r²SCAN gives Ag4OF2 (C2/m) a computed band gap of 0.0 eV.
r2SCAN+U gives AgNi2Cl6 (P-31m) a computed band gap of 0.0 eV.
HSE06 gives As4Se2S3 (C2/c) a computed band gap of 1.4 eV.
r²SCAN gives PbPdIrO6 (P-31c) a computed band gap of 0.1 eV.
HSE06 predicts that cubic niobium(III) nitride has a computed band gap of 0.0 eV. As measured, NbN (Fm-3m) has a band gap of 0 eV (a metal, no gap).
r²SCAN gives YScCu (P-62m) a computed band gap of 0.0 eV.
r2SCAN+rVV10 predicts that NaH2Cl3 (P21/m) has a computed band gap of 5.8 eV.
r²SCAN predicts that BaSrMg6 (Amm2) has a computed band gap of 0.0 eV.
r2SCAN+rVV10 predicts that chloroaniline (Pnma) has a computed band gap of 2.8 eV.
HSE06 gives Ni5O8 (Imm2) a computed band gap of 1.5 eV.
r²SCAN gives Mn6Ge2P (P-62m) a computed band gap of 0.0 eV.
HSE06 gives C7H8O2 (P21/c) a computed band gap of 6.2 eV.
HSE06 gives Ba5Si2N6 (C2/c) a computed band gap of 2.0 eV.
HSE06 gives NaNpBr4 (Imma) a computed band gap of 3.1 eV.
HSE06 gives C8H12S2 (Cmce) a computed band gap of 4.3 eV.
r²SCAN gives CaPd5Bi2 (I4/mmm) a computed band gap of 0.0 eV.
r²SCAN predicts that Ba4Sr3Au (P4/mmm) has a computed band gap of 0.0 eV.
HSE06 gives ZnV2O6 (C2/c) a computed band gap of 3.6 eV. Experimentally, ZnV2O6 (C2/m) has a band gap of 2.09 eV (powder, diffuse reflectance).
HSE06 predicts that BaSr3Pu2N6 (C2/m) has a computed band gap of 1.5 eV.
r2SCAN+rVV10 gives FeAgSb6 (C2/m) a computed band gap of 0.0 eV.
r²SCAN gives Cu2Ni3Se8 (C2/m) a computed band gap of 0.0 eV.
HSE06 gives Mo2O3F (Cmcm) a computed band gap of 0.0 eV.
HSE06 predicts that DyCuPb (P63mc) (remark: 4f levels left out) has a computed band gap of 0.0 eV.
GW (G0W0@r2SCAN) predicts that La3TaO7 (P-1) has a computed band gap of 5.7 eV. In experiments on La3TaO7 (orthorhombic weberite, Cmcm), the band gap is 4.6 eV.